Computed values

| compound | symmetry | case | theory | remark | result | lab value |
|---|---|---|---|---|---|---|
| t-hafnium dioxide | - | - | HSE | - | theoretical smallest direct gap 6.413 eV | HfO2 (monoclinic, P21/c): smallest direct gap = 5.61 eV (powder, 300 K, diffuse reflectance) |
| LaAuZn2Ge | I4mm | - | GGA-PBEsol | - | elastic constant C33 127.0 GPa; elastic constant C44 42.32 GPa; Poisson's ratio (Hill average) 0.321; longitudinal speed of sound in a polycrystal 3.964 km/s; transverse speed of sound in a polycrystal 2.038 km/s; elastic Debye temperature 251.9 K | - |
| MnCr2Se4 | P-1 | neutral Mn vacancy, 28-atom cell | GGA-PBEsol | doubtful: the moment doesn't fit the electron count, so bands are partly filled on this k-mesh | net spin moment of the cell 3.349 μB; largest spin moment on one atom 3.876 μB | - |
| Zn5Ag2Ni | I4/mmm | - | r²SCAN | - | density of states within about 0.4 eV of the Fermi level 0.263 states/eV per atom | - |
| SrTe2 | I4/mcm | neutral Te vacancy defect, supercell size: 48 atoms, chemical potential limit: Te-rich | GGA-PBEsol | - | formation energy 0.78 eV | - |
| Al2Cu3NiHf2 (11-20) | P3m1 | 6.2 Å thick film | r²SCAN | - | surface energy 2.08 J/m² | - |
| Ca2RuIr3Si4 | P-4m2 | neutral Ru interstitial, 40-atom cell, from the pure elements | LDA | doubtful: it includes the strain energy of another functional's geometry | formation energy 2.64 eV | - |
| MoTi2P2 | P4/mbm | - | HSE | - | theoretical band gap 0.00 eV | - |